Calculated properties

orthorhombic Y4S3O4 (Amm2) was studied in HSE06, where its calculated band gap equals 3.23 eV.

Within r2SCAN+rVV10, orthorhombic CoPtNiSi3 (Pmm2) (uniaxial [100] strain of -3.6%, laterally clamped) is found to have a density of states within about 0.2 eV of the Fermi level of 0.499 states/eV per atom, an energy relative to the unstrained cell of 12.29 meV/atom and a uniaxial stress, positive in tension of -8.223 GPa.

Within optB88-vdW, monoclinic C6H4BrNO3 (P2_1/c) (P = 2 GPa) is found to have an electron effective mass of 1.96 m_e.

monoclinic PtAgO2 (P2/m) was studied in SevenNet-0 (machine-learned potential), where its volume equals 14.3 Å³/atom.

Within r2SCAN+rVV10, triclinic Se2S (P1) (ε_biax = -1.2% in the (001) plane) is found to have a volume of 28.9 Å³/atom.

Within rev-vdW-DF2, tetragonal WSe3 (P-42_1m) is found to have a density of 5.837 g/cm³, a mean distance to the nearest neighbour of 2.370 Å, a lattice constant a of 9.800 Å, a lattice constant c of 4.986 Å and a shortest distance from W to another atom of 2.364 Å.

Within r2SCAN, CrHg3 (I4/mmm) (remark: not the ground state) is found to have a formation energy of 0.20 eV/atom.

Within evGW@r2SCAN, orthorhombic ordered GaSb0.25As0.75 (Cmc2_1) is found to have a calculated band gap of 1.05 eV. In the lab, GaSb0.25As0.75 (alloy, F-43m) shows a band gap of 1.08 eV (film, 300 K, photoemission).

Within EAM (force field), cubic Mg2Cu (Fm-3m) (using the Mg2Ni cell parameters) is found to have a longitudinal speed of sound in a polycrystal of 3.964 km/s, a transverse speed of sound in a polycrystal of 1.048 km/s and an elastic Debye temperature of 126.8 K.

Within r2SCAN-L, ScAu4Sn (F-43m) is found to have a density of states within about 0.2 eV of the Fermi level of 0.555 states/eV per atom.

tetragonal TaW7 (P4/mmm) (ε_biax = +1% in the (100) plane) was studied in PBEsol, where its volume equals 16.1 Å³/atom.

MgCu2SiS4 (Pmn21) (-0.75% biaxial strain in the (100) plane) was studied in PBEsol, where its volume equals 18.2 Å³/atom. In experiments on unstrained MgCu2SiS4 (Pmn21), the volume is 18.83 Å³/atom (293 K, diffraction).

Within DD-r2SCANH, tetragonal Ba2Pb4TiO8 (I4/mmm) is found to have a calculated band gap of 1.39 eV.

Within M06-2X, CuAlSe2 (P63/mmc) is found to have a calculated smallest direct gap of 4.355 eV and a median energy of the optical transitions of 8.664 eV. Experiment gives CuAlSe2 (chalcopyrite, I-42d) a band gap of 2.7 eV (direct).

C2H2N6O4 (P21/c) was studied in rVV10 (remark: without LO-TO splitting), where its highest zone-center phonon equals 3105 cm-1.

rhombohedral Ga3In4As4Sb3 (R3m) (ε_biax = -1% in the (0001) plane) was studied in r2SCAN, where its strain normal to the (0001) plane equals 0.484 %.

Within HSE06+D3, In2GaSe2S (P3m1) (at 1 GPa) (remark: doubtful: the cell may not be fully relaxed) is found to have a calculated smallest direct gap of 1.435 eV.

rock-salt GeS (Fm-3m) was studied in LDA, where its volume equals 18.5 Å³/atom. When GeS (Pnma) is measured, the volume is 20.48 Å³/atom (diffraction).

Mn2Co3In (P-3m1) was studied in MACE-MPA-0 (machine-learned potential), where its elastic constant C44 equals 69.70 GPa, its Poisson's ratio (Hill average) equals 0.287, its longitudinal speed of sound in a polycrystal equals 5.482 km/s, its transverse speed of sound in a polycrystal equals 2.998 km/s and its elastic Debye temperature equals 423.1 K.

Within MS0, Fe4ZnGaN2 (P-6m2) is found to have a density of states within about 0.2 eV of the Fermi level of 0.384 states/eV per atom, a spin polarisation near the Fermi level of -14.13 % and a largest spin moment on one atom of 2.543 μB.

trigonal Al2Ga2N3As (P3m1) (ε_[0001] = -2.4%, uniaxial) was studied in PBEsol, where its volume equals 13.2 Å³/atom.

Within PBEsol, monoclinic ordered PbS0.2Se0.8 (C2/m) (ε_biax = +1% in the (001) plane) (remark: doubtful: the gap is so narrow that the bands may be crossed or inverted) is found to have a calculated band gap of 0.09 eV.

In2GaPAs2 (Pm) was studied in HSE06 (remark: doubtful: it includes the strain energy of another functional's geometry), where its formation energy equals -0.36 eV/atom.

Within PET-MAD-S 1.6 (machine-learned potential), tetragonal AgAuZnSiS4 (I-4) is found to have a formation energy of -0.51 eV/atom.